Calculated properties

We ran optB86b-vdW on BiLaPd in F$\bar{4}$3m, #216 and found that its a is 6.894 Å. As measured, it has a = 6.82 Å.
When Fe2MnGa in Fm-3m is calculated with AM05, the a is 5.603 Å.
When hexagonal Br$_3$La is calculated with rVV10, the a is 8.013 Å and the length of lattice vector c is 4.566 Å. Experimentally, Br3La (P63/m) has a = 7.965, c = 4.512 Å.
When Nb$_2$O$_6$Sn in C2/c, #15 is calculated with vdW-DF3-opt2, the a is 17.170 Å, the b is 4.897 Å, the length of lattice vector c is 5.582 Å and the β is 91.14 °. As measured, Nb2O6Sn (C2/c) has a = 17.12 Å (film, 20 nm, X-ray diffraction, on the paper's own axes).
We ran rVV10 on α-Cl$_6$W and found that its a is 6.058 Å and its length of lattice vector c is 16.588 Å. In the lab, Cl6W (R-3) shows a = 6.1, c = 16.71 Å (α).
When PtSe2 in P-3m1 is calculated with LDA, the a is 3.742 Å and the length of lattice vector c is 4.767 Å. Experimentally, it has a = 3.732, c = 5.072 Å (CdI2 type).
When pyrope (Al$_2$Mg$_3$O$_{12}$Si$_3$) is calculated with revPBE, the a is 11.650 Å. When it is measured, a = 11.459 Å (garnet, 298 K, X-ray diffraction).
We ran PBE+D3 on K$_2$PdSe$_{10}$ in Pbam, #55 and found that its a is 8.183 Å, its b is 16.247 Å and its length of lattice vector c is 10.988 Å.
When B$_2$Fe$_2$O$_5$ in P$\bar{1}$, #2 is calculated with LDA, the a is 3.003 Å, the b is 6.399 Å, the length of lattice vector c is 8.715 Å, the unit cell angle ∠(b, c) is 102.37 °, the β is 88.17 ° and the γ is 94.53 °. When it is measured, a = 3.231, b = 6.157, c = 9.355 Å (single crystal, single-crystal diffraction, on the paper's own axes).
When Cr$_2$O$_4$Zn in Fd$\bar{3}$m, #227 is calculated with optB88-vdW, the a is 8.354 Å. In experiments on it, a = 8.31 Å (cubic spinel).
When B1 FRb is calculated with LDA, the a is 5.464 Å. Experiment gives it a = 5.64 Å (cF8).
We ran HSE06 on Eu2W3O12 in C2/c and found that its a is 7.718 Å, its b is 11.507 Å, its length of lattice vector c is 11.471 Å and its β is 109.55 °.